First-principles data

tetragonal ordered SnS0.5Se0.5 (P4/mmm, no. 123), under uniaxial strain of +0.8% in the [100] direction by r2SCAN => lowest Γ-point phonon frequency excluding acoustic modes (imaginary reported as negative) -120.1 cm⁻¹
CsCl-type PdMg by PBE => volume per atom 16.2 Å³ per atom; vs experiment: volume 15.19 Å³/atom (diffraction)
rhombohedral ordered MgS0.8Se0.2 (R3m, no. 160) by PBE (remark: without LO-TO splitting) => ω_max(Γ) 395 cm⁻¹
PbSn3S2Se2, free-standing 2D crystal by PBEsol (remark: doubtful) => electron affinity 3.41 eV